Calculations on Hf2SnSb3 (P-4m2) (+2.25% biaxial strain in the (100) plane, other dimensions held) with DFT-r2SCAN yield a theoretical band gap of 0.0 eV.
Calculations on MoFeCoPb (F-43m) with PBEsol+DMFT yield a theoretical band gap of 0.0 eV.
Calculations on In2Al2PAs3 (P3m1) (-1.2% biaxial strain parallel to (10-10)) with DFT-HSE06 yield a theoretical band gap of 1.6 eV.
With AM05, we obtain for CuAl3P2Se2 (P-4m2) (+2% biaxial strain parallel to (001)) a theoretical band gap of 0.9 eV.
With DFT (LDA), we obtain for PbHg4Se2Te3 (I-4m2) a theoretical band gap of 0.2 eV.
Calculations on LaCuGa2 (R-3m) (keeping the LaAuGa2 lattice) with DFT-HSE06 yield a theoretical band gap of 0.0 eV.
Calculations on Cd2Al2S2Se3 (P-3m1) with LDA (VWN) yield a theoretical band gap of 0.5 eV.
Calculations on La3Zn2Al (P4/mmm) with optB88-vdW yield a theoretical band gap of 0.0 eV.
With DD-RSH-CAM, we obtain for K3RbBr4 (Cmmm) a theoretical band gap of 7.7 eV.
With r2SCAN+D3(BJ), we obtain for KNa2PO3S (Cm) (-1.5% biaxial strain parallel to (001)) a theoretical band gap of 4.8 eV.
Calculations on Ag2ZnSiO4 (Pc) (uniaxial strain ∥ [001]: -0.5%) with DFT-HSE06 yield a theoretical band gap of 2.2 eV.
As measured, unstrained GaSe (P63/mmc) has a band gap of 2.0 eV. With DFT (LDA), we obtain for beta-GaSe (P63/mmc) (+1.5% uniaxial strain along [1-100], other dimensions held) a theoretical band gap of 0.7 eV.
With DFT-r2SCAN, we obtain for alpha-Cr2Zr a theoretical band gap of 0.0 eV.
With rVV10, we obtain for InGaS2Se (Cmc21) (uniaxial ε_[010] = -2.25%, ε_⊥ = 0) a theoretical band gap of 0.9 eV.
Calculations on Ru3ZnAl4 (Pmmm) with DFT-HSE06 yield a theoretical band gap of 0.0 eV.
Calculations on MgCdZn4S6 (Pmm2) with DFT-HSE06 yield a theoretical band gap of 3.1 eV.
Calculations on Ca2Mg2Se3S (Amm2) with DD-r2SCANH yield a theoretical band gap of 4.2 eV.
With HSE12, we obtain for Hf2ZrVN4 (P3m1) (keeping the Hf2ZrTaN4 lattice) a theoretical band gap of 0.0 eV.
Calculations on Ba2CuPdSn6 (Amm2) with DFT-HSE06 yield a theoretical band gap of 0.0 eV.
With GW (G₀W₀@HSE06), we obtain for gamma-Ge3N4 (Fd-3m) (uniaxial strain ∥ [001]: +2%) a theoretical band gap of 3.5 eV.
Calculations on Hf3TiO8 (C2/m) with DFT-HSE06 yield a theoretical band gap of 4.2 eV.
Calculations on Li2TlAsI6 (R-3) with DFT-PBEsol yield a theoretical band gap of 1.8 eV.
Calculations on SrMg2Ti2O7 (Imm2) (-2% uniaxial strain along [100]) with DFT (LDA) yield a theoretical band gap of 2.2 eV.
With DFT-PBEsol, we obtain for BaMg2Sb2 (C2/c) a theoretical band gap of 1.1 eV.
With DFT-PBEsol, we obtain for Ti2Ru3RhAl2 (P4/mmm) a theoretical band gap of 0.0 eV.
Calculations on KTlPb2Cl6 (R3) with DFT-PBEsol yield a theoretical band gap of 2.9 eV.
With DFT-HSE06, we obtain for Mg3Y6Cu2Ni (Cmmm) (-1% biaxial strain parallel to (010)) a theoretical band gap of 0.0 eV.
Calculations on Co4Ga3Ge (P4/mmm) (uniaxial strain ∥ [110]: +1%) with DFT-HSE06 yield a theoretical band gap of 0.0 eV.
With HSE06+D3(BJ), we obtain for BiN2F5 (Immm) (+1.2% shear strain between [010] and [100]) a theoretical band gap of 4.7 eV.
Calculations on BeZn3Se4 (Pm) (+2.4% biaxial strain parallel to (010)) with DFT-HSE06 yield a theoretical band gap of 2.6 eV.
Calculations on Mo2Ru3 (I4/mmm) (keeping the V2Ru3 lattice) with r2SCAN+SOC yield a theoretical band gap of 0.0 eV.
Calculations on TiWCu (P4/nmm) (under biaxial strain of +3.6% in the (110) plane, other dimensions fixed) with DFT (LDA) yield a theoretical band gap of 0.0 eV.